Computed values

compound  space group  case  lab value  functional  remark  result
hexagonal YGaO3  P6_3cm  Lu-for-Y substitution (site 1 of 2), 1/6 substitution  -  DFT (PBEsol)  -  computed largest Eg near the Fermi energy 2.964 eV; computed highest occupied to lowest unoccupied eigenvalue gap 2.964 eV
mcbirneyite (Cu3V2O8)  -  Mn-for-Cu substitution (4-fold site), 1/6 substitution  undoped Cu3V2O8 (P-1): band gap 2.18 eV (powder, diffuse reflectance)  HSE12s  -  computed largest Eg near the Fermi energy 2.781 eV; computed highest occupied to lowest unoccupied eigenvalue gap 1.078 eV; cell spin magnetic moment 10 μB; maximum atom-resolved spin moment 4.005 μB
Au1 Cl4 Rb1  C2/c  neutral O interstitial defect, 36-site supercell  undoped Au1 Cl4 Rb1 (layered ABX4 type, monoclinic, C2/c): optical gap 2.37 eV (powder absorption spectroscopy)  DD-RSH-CAM  -  computed largest Eg near the Fermi energy 4.633 eV; computed highest occupied to lowest unoccupied eigenvalue gap 4.633 eV
Rb2PdSe2  Immm  -  -  DFT (PBEsol)  -  computed largest Eg near the Fermi energy 0.837 eV; computed highest occupied to lowest unoccupied eigenvalue gap 0.837 eV
Ga2S2Te  I41md  Br substituting for Te, 1 in 6  -  r²SCAN+D3(BJ)  -  computed largest Eg near the Fermi energy 1.374 eV; computed highest occupied to lowest unoccupied eigenvalue gap 0.195 eV
ordered Mg0.25Cd0.75Te  Pm  neutral Cd vacancy (site 3 of 3), 32-site supercell  -  DD-r²SCANH  -  computed largest Eg near the Fermi energy 1.728 eV; maximum atom-resolved spin moment 0.286 μB
ScSb3Se4Te2  -  sheet  -  DFT-LDA  -  computed largest Eg near the Fermi energy 0.825 eV; computed highest occupied to lowest unoccupied eigenvalue gap 0.825 eV
fergusonite LuNbO4  -  Sb-for-Lu substitution, 12.5% Sb doping  -  r2SCAN meta-GGA  -  computed largest Eg near the Fermi energy 2.832 eV; computed highest occupied to lowest unoccupied eigenvalue gap 2.832 eV
stannite Cu2CdSnS4  -  Ca-for-Cu substitution, 25% Ca doping  undoped Cu2CdSnS4 (stannite, I-42m): band gap 1.29 eV (direct)  DFT (PBEsol)  -  computed largest Eg near the Fermi energy 0.498 eV; computed highest occupied to lowest unoccupied eigenvalue gap 0.000 eV
Cr1 H6 Na3  R-3  Zn-for-Cr substitution, 1/7 substitution  -  r²SCAN+rVV10  -  computed largest Eg near the Fermi energy 1.612 eV; computed highest occupied to lowest unoccupied eigenvalue gap 0.462 eV
MgAl2O4  Cmcm  As substituting for O (next to 4 Al), 1 in 40  -  HSE06 hybrid DFT  -  computed largest Eg near the Fermi energy 2.570 eV; computed highest occupied to lowest unoccupied eigenvalue gap 2.196 eV; cell spin magnetic moment 1 μB; maximum atom-resolved spin moment 0.381 μB
N8 Nb1 O4 Si7  P1  middle dopant pair  -  DFT-LDA  -  computed largest Eg near the Fermi energy 2.827 eV; computed highest occupied to lowest unoccupied eigenvalue gap 0.196 eV
Re2SeTe3  P-1  neutral O interstitial, 36-atom cell  -  HSE06 hybrid DFT  -  computed largest Eg near the Fermi energy 1.041 eV; computed highest occupied to lowest unoccupied eigenvalue gap 1.041 eV
Pt2 S1 Se5 Sn1  P3m1  Te-for-S substitution, 1/4 substitution  -  r²SCANh  doubtful  computed largest Eg near the Fermi energy 0.325 eV; computed highest occupied to lowest unoccupied eigenvalue gap 0.325 eV
BaZrAs2O8  P-3  Sn substituting for As, 1 in 6  -  HLE17  -  computed largest Eg near the Fermi energy 2.286 eV; computed highest occupied to lowest unoccupied eigenvalue gap 1.881 eV
kesterite Cu2ZnSnS4  -  Ru-for-Zn substitution, 1/5 substitution  -  HSE06 hybrid DFT  -  computed largest Eg near the Fermi energy 0.923 eV; computed highest occupied to lowest unoccupied eigenvalue gap 0.923 eV; cell spin magnetic moment 2 μB; maximum atom-resolved spin moment 1.292 μB
Mg3Cd2HgS6  Cm  -  -  HSE06 hybrid DFT  -  computed largest Eg near the Fermi energy 2.531 eV; computed highest occupied to lowest unoccupied eigenvalue gap 2.531 eV
Cs1 H1 Se1  P-1  neutral interstitial H, 36-site supercell  -  r²SCAN0  doubtful  computed largest Eg near the Fermi energy 2.813 eV
Mo2 S5 Se3 W2  Cm  -  -  DD-RSH-CAM  -  computed largest Eg near the Fermi energy 1.385 eV; computed highest occupied to lowest unoccupied eigenvalue gap 1.385 eV
TeO2  P212121  Ni substituting for Te, 12.5% Ni  undoped TeO2 (α, P41212): optical gap 3.75 eV  DFT (PBEsol)  doubtful  computed largest Eg near the Fermi energy 0.954 eV
Al2 O5 Sn1  Cmcm  vanadium-for-Sn substitution, 1/6 substitution  -  rMS-RPBEl  -  computed largest Eg near the Fermi energy 1.901 eV; computed highest occupied to lowest unoccupied eigenvalue gap 0.826 eV
hexagonal perovskite Ba5Ta4O15  -  Bi-for-Ta substitution (3-fold site), 1/4 substitution  undoped Ba5Ta4O15 (layered perovskite type, P-3m1): band gap 3.9 eV (powder)  PBE0  -  computed largest Eg near the Fermi energy 4.027 eV; computed highest occupied to lowest unoccupied eigenvalue gap 4.027 eV
Ba2YB2O6Cl  P21/m  La substituting for Y, 1 in 4  -  DFT (PBEsol)  -  computed largest Eg near the Fermi energy 4.187 eV; computed highest occupied to lowest unoccupied eigenvalue gap 4.187 eV
MgLa2GeO6  R-3  Nb substituting for Ge, 1 in 4  -  HSE06 hybrid DFT  -  computed largest Eg near the Fermi energy 3.480 eV; computed highest occupied to lowest unoccupied eigenvalue gap 2.012 eV; cell spin magnetic moment 1 μB; maximum atom-resolved spin moment 0.487 μB
spinel ZnGa2O4  Fd-3m  Be substituting for Zn, 1 in 4  -  DFT-LDA  -  computed largest Eg near the Fermi energy 2.774 eV; computed highest occupied to lowest unoccupied eigenvalue gap 2.774 eV
Ga2Al2AsSb3  P1  neutral Al vacancy (next to 2 As and 2 Sb), 32-atom cell  -  HSE06 hybrid DFT  -  computed largest Eg near the Fermi energy 1.104 eV; computed highest occupied to lowest unoccupied eigenvalue gap 0.000 eV
wurtz-kesterite Ag2ZnSiS4  -  Mg-for-Ag substitution (site 1 of 2), 1/8 substitution  undoped Ag2ZnSiS4 (Pc): optical gap 3.28 eV (at an unstated temperature, by diffuse reflectance spectroscopy)  HSE06 hybrid DFT  -  computed largest Eg near the Fermi energy 2.856 eV; computed highest occupied to lowest unoccupied eigenvalue gap 0.000 eV
At1 Bi1 S1  P2_1/m  Te-for-At substitution, 1/8 substitution  -  HSE06+D3(BJ)  doubtful: a hybrid seldom loses a moment, so this one has probably kept a false state from its start  computed largest Eg near the Fermi energy 1.635 eV; computed highest occupied to lowest unoccupied eigenvalue gap 0.000 eV; cell spin magnetic moment 0.008 μB; maximum atom-resolved spin moment 0.031 μB
Cu3TaS3Te  R3m  neutral Ta interstitial, 32-atom cell  -  DFT (PBEsol)  -  computed largest Eg near the Fermi energy 0.434 eV; computed highest occupied to lowest unoccupied eigenvalue gap 0.000 eV
Cd1 Hg4 Te8 Zn3  Cmm2  neutral Zn antisite on the Hg site (site 1 of 3), 32-site supercell  -  DD-r²SCANH  -  computed largest Eg near the Fermi energy 0.948 eV; computed highest occupied to lowest unoccupied eigenvalue gap 0.948 eV
Li2CoSnS4  Pc  Ni substituting for Li (site 2 of 2), 1 in 8  undoped Li2CoSnS4 (monoclinic, Pc): band gap 2.42 eV  HSE12s  -  computed largest Eg near the Fermi energy 2.136 eV; computed highest occupied to lowest unoccupied eigenvalue gap 2.136 eV; cell spin magnetic moment 13 μB; maximum atom-resolved spin moment 2.703 μB
Ba3 Cs2 Cu2 S10 Sb2  P-1  Sn-for-Sb substitution, 1/4 substitution  -  HSE06 hybrid DFT  -  computed largest Eg near the Fermi energy 1.808 eV; computed highest occupied to lowest unoccupied eigenvalue gap 0.387 eV; cell spin magnetic moment 1 μB; maximum atom-resolved spin moment 0.176 μB